We ran PET-OMAD-S (machine-learned potential) on cubic Laves phase HfMo₂ and found that its V/N is 17.5 Å³ per atom. When it is measured, the volume is 17.93 Å³/atom (diffraction).
We ran PET-OMat-S (machine-learned potential) on fluorite-type barium fluoride ((111) plane strained biaxially by -3%) and found that its V/N is 20.0 Å³ per atom. In experiments on unstrained BaF2 (Fm-3m), the volume is 19.86 Å³/atom (diffraction).